Calculated properties

akimotoite (MgSiO3), +1% strain applied along the [0001] axis by r2SCAN+rVV10 → V/N 8.8 Å3/atom; vs measured: unstrained MgSiO3 (R-3): volume 8.75 Å³/atom (diffraction)